Computed values

BiO2 [C2/c] was studied in G₀W₀@r²SCAN, where its calculated fundamental band gap from G₀W₀ equals 2.51 eV. Experiment gives it an optical gap of 2.0 eV (at an unstated temperature). Within G₀W₀@r²SCAN, defect chalcopyrite HgGa2S4 [I-4] is found to have a calculated fundamental band gap from G₀W₀ of 3.04 eV. As measured, it has a band gap of 2.84 eV (300 K, same data interpreted as direct gap, unpolarized, optical measurements). Within G₀W₀@r²SCAN, YOBr [P4/nmm] is found to have a calculated fundamental band gap from G₀W₀ of 6.71 eV. Within G₀W₀@r²SCAN, double perovskite Pb2MgTeO6 [R-3] is found to have a calculated fundamental band gap from G₀W₀ of 4.66 eV. V2MoO8 [Pmn2_1] was studied in G₀W₀@r²SCAN, where its calculated fundamental band gap from G₀W₀ equals 2.72 eV. Al3BC3 [P6_3/mmc] was studied in G₀W₀@r²SCAN, where its calculated fundamental band gap from G₀W₀ equals 3.08 eV. Within G₀W₀@r²SCAN, ilmenite-type ZnSnO3 [R-3] is found to have a calculated fundamental band gap from G₀W₀ of 3.80 eV. In experiments on it, the band gap is 3.7 eV (powder, optical absorption). Within G₀W₀@r²SCAN, PbSi2O6 [C2/c] is found to have a calculated fundamental band gap from G₀W₀ of 4.08 eV. Within G₀W₀@r²SCAN, B4O5Cl2 [C2] is found to have a calculated fundamental band gap from G₀W₀ of 9.52 eV. Ge2OS [P2_1] was studied in G₀W₀@r²SCAN, where its calculated fundamental band gap from G₀W₀ equals 2.58 eV. Hg4In3Ga5S16 [I-4] was studied in G₀W₀@r²SCAN, where its calculated fundamental band gap from G₀W₀ equals 2.77 eV. Within G₀W₀@r²SCAN, Cs2PdCl2F2 [Cmmm] is found to have a calculated fundamental band gap from G₀W₀ of 4.86 eV. ilmenite CdSnO3 [R-3] was studied in G₀W₀@r²SCAN, where its calculated fundamental band gap from G₀W₀ equals 3.14 eV. As measured, it has a band gap of 3.07 eV (ilmenite).